When hafnium iron germanide (HfFeGe) (No. 194) is calculated with RPA@PBEsol (remark: doubtful: it includes the strain energy of another functional's geometry), the E<sub>f</sub> is -0.4 eV per atom.
We ran TM on La<sub>2</sub>Ir<sub>4</sub>GeSn<sub>3</sub> (No. 115) and found that its electronic DOS in a window of about ±0.2 eV centered on the Fermi energy is 0.598 states/eV per atom.
When uranium cobalt phosphide (UCoP<sub>2</sub>) (No. 129) is calculated with PBEsol+SOC, the magnetization M is 0.3 μB/atom.
When the Ti-Co compound TiCo (No. 123) (on the lattice of TiIr) is calculated with PBEsol+SOC, the electronic DOS in a window of about ±0.2 eV centered on the Fermi energy is 1.396 states/eV per atom and the largest local spin magnetic moment μ<sub>spin</sub> is 0.002 μ_B.
When the Fe-Co-Mn compound Fe<sub>2</sub>CoMn<sub>3</sub> (No. 10) (at 12 GPa) is calculated with v2-sregTM, the magnetization M is 0.0 μB/atom.
When Fe2TeS6 (P42/mnm) (at 10 GPa) is calculated with r²SCAN, the mean atomic volume is 17 Å^3/atom.
We ran PET-OMAD-S+D3(BJ) (machine-learned potential) on SiH8 (I-4m2) (at 2 GPa) and found that its mean atomic volume is 8 Å^3/atom.
When SrIn2O4 (Ama2) (+1.5% biaxial strain in the (001) plane, other dimensions held) is calculated with GGA-PBEsol, the calculated band gap is 1.3 eV. Experimentally, SrIn2O4 (Pnma) has an optical gap of 3.8 eV (from a Tauc plot, at an unstated temperature, by diffuse reflectance, on a powder).
When C6H8I4Hg2N2 (P-1) (at 8 GPa) is calculated with SCAN+rVV10, the calculated smallest direct gap is 1.528 eV.
When Ga<sub>5</sub>In<sub>3</sub>Sb<sub>5</sub>As<sub>3</sub> (No. 25) is calculated with HSE (remark: doubtful: it includes the strain energy of another functional's geometry), the E<sub>f</sub> is -0.3 eV per atom.
When cubic MnKCl<sub>3</sub> is calculated with PBEsol+U, the mean atomic volume is 25 Å^3/atom.
When Ba2TiSnO6 (Fm-3m) (-1.5% biaxial strain in the (001) plane) is calculated with rigid-ion Morse (force field), the total energy per atom referenced to zero strain is 4.795 meV atom⁻¹ and the average of the two in-plane principal stresses (tension taken as positive) is -3.934 GPa.
When the Fe-Ir compound FeIr<sub>2</sub> (No. 12) (spins 120° spiral) is calculated with GGA-PBEsol, the largest local spin magnetic moment μ<sub>spin</sub> is 2.109 μ_B and the energy referenced to the calculation started from parallel spins is -22.95 meV per Fe atom.
We ran r²SCAN on PbSnBeMgAs<sub>4</sub> (No. 5) (C2 order) (remark: doubtful: the gap is so narrow that the bands may be inverted) and found that its average electron effective mass is 0.20 m0.
We ran r²SCAN+D3(BJ) on γ-glycine (C<sub>2</sub>H<sub>5</sub>NO<sub>2</sub>) (at 4 GPa) (remark: doubtful) and found that its harmonic mean of the directional hole effective masses is 3.180 m0.
We ran HSE on SnHfFeLiO<sub>6</sub> (No. 146) (on the lattice of LiFeHfTiO6) and found that its calculated band gap is 3.6 eV.
When SiSe<sub>2</sub> (No. 164) is calculated with r²SCAN+D3(BJ), the mean atomic volume is 21 Å^3/atom. In the lab, SiSe2 (Ibam) shows a volume of 28.28 Å³/atom (diffraction).
When NbNi4Al (F-43m) is calculated with r²SCAN, the mean atomic volume is 12 Å^3/atom.
When CsCl-type RhIn (Pm-3m) (+0.5% biaxial strain in the (110) plane) is calculated with HSE, the calculated band gap is 0.0 eV.
We ran r²SCAN on PbSn2ZnS4 (Pmm2) and found that its cell length a is 3.968 Å, its b is 5.741 Å, its cell parameter along the c axis is 8.450 Å, its density is 5.505 g/cm^3 and its average nearest-neighbour interatomic distance is 2.669 Å.
When Ce<sub>2</sub>STeH<sub>2</sub> (No. 164) is calculated with GGA-PBEsol, the near-E<sub>F</sub> spin polarization is 88.39 % and the largest local spin magnetic moment μ<sub>spin</sub> is 0.801 μ_B.
When Ti<sub>2</sub>N<sub>2</sub>S (No. 164) is calculated with HSE, the elastic tensor component C<sub>44</sub> is 110.3 GPa, the Poisson's ratio (Voigt–Reuss–Hill average) is 0.292, the polycrystalline longitudinal sound velocity is 8.439 km/s, the polycrystalline transverse sound velocity is 4.574 km/s and the Debye temperature derived from elastic moduli is 665.0 K.
We ran HSE on BaSiO<sub>3</sub> (No. 19) (-1.2% biaxial strain in the (001) plane) and found that its calculated smallest direct gap is 6.602 eV and its median optical transition energy is 13.27 eV.
We ran rMS-RPBEl on the Co-Ni-Cu compound CoNiCu<sub>3</sub> (No. 44) and found that its magnetization M is 0.5 μB/atom.